Calculated properties

1. Cs₂LiNF₆ [Fm3̄m], under 9 GPa pressure: r²SCAN V/N 13.1 Å³/atom
2. RbAlAsH [P6₃mc]: r²SCAN formation enthalpy -0.59 eV per atom
3. KTaSe₂ [P6₃/mmc]: SG4 computed band-gap energy 0.68 eV
4. CISb [Pmmn]: rVV10 computed band-gap energy 1.39 eV
5. TaWMoS₆ [Cm], ε_biax = +2% in the (001) plane: r2SCAN+D3(BJ) V/N 18.9 Å³/atom
6. SrBi₂O₄ [C2/m], ε_biax = -2% in the (100) plane: HSE06+D3 first-shell Bi bond distance (max.) 2.238 Å, lattice strain perpendicular to the (100) planes 0.524 %
7. PbHg₃SSe₃ [P3m1]: M05 (remark: doubtful) computed smallest direct gap 1.942 eV
8. Ba₂Pb₄HfO₈ [I4/mmm]: r²SCAN V/N 18.9 Å³/atom
9. LuZnPO [R3̄m]: HSE V/N 16.0 Å³/atom
10. NO₂ (nitrogen dioxide) [P2₁/c]: DD-r2SCANH computed band-gap energy 6.36 eV
11. Nb (niobium) [Fd3̄m]: revTPSS density of electronic states g(E) within roughly 0.2 eV on either side of the Fermi level 0.990 states/eV per atom
12. NaAs₃O₄Br₂ [Amm2], constrained to the NaSb₃O₄Br₂ lattice: PBEsol+D3(BJ) computed smallest direct gap 1.394 eV
13. Zr₂W₃Cr [R3̄m]: r²SCAN formation enthalpy -0.05 eV per atom
14. RuAsSe [P21]: AM05 (remark: doubtful: it includes the strain energy of another functional's geometry) formation enthalpy -0.44 eV per atom
15. GaSe (gallium selenide) [F4̄3m]: r2SCAN+D3(BJ) V/N 28.0 Å³/atom; vs lab value: GaSe (P63/mmc): volume = 24.24 Å³/atom (diffraction)
16. CoIrNi₄Zn₂C₂ [I4/mmm]: PET-OMat-S (machine-learned potential) V/N 11.1 Å³/atom
17. HgBi2O4 [C2/m]: GGA-PBEsol (remark: without LO-TO splitting) maximum zone-center phonon frequency (no LO-TO splitting) 594 cm⁻¹
18. AgInGa₅ [P4/mmm], (110) plane strained biaxially by +2.4%, remaining dimensions unchanged: HSE (remark: doubtful) strain energy per atom 6.150 meV/atom
19. Sr₂AsCl [R3̄m]: LDA (remark: doubtful: it includes the strain energy of another functional's geometry) formation enthalpy -1.77 eV per atom
20. Tl₂AsBi [I4̄2d], ε_biax = -2.4% in the (110) plane: r²SCAN density of electronic states g(E) within roughly 0.2 eV on either side of the Fermi level 0.125 states/eV per atom, strain energy per atom 8.240 meV/atom, half-trace of the in-plane stress tensor (compression negative) -1.490 GPa
21. La₂Y₃LuO₉ [P3m1]: optPBE-vdW orientationally averaged effective hole mass (harmonic average) 8.152 m₀
22. Fe₇Ni₂ [P3̄m1], ε_biax = +1.2% in the (0001) plane: r²SCAN V/N 11.8 Å³/atom
23. CsCl-type scandium antimonide: r²SCAN density of electronic states g(E) within roughly 0.2 eV on either side of the Fermi level 1.038 states/eV per atom
24. Na2CaSiSe4 [I-42m]: GGA-PBEsol orientationally averaged effective hole mass (harmonic average) 0.840 m₀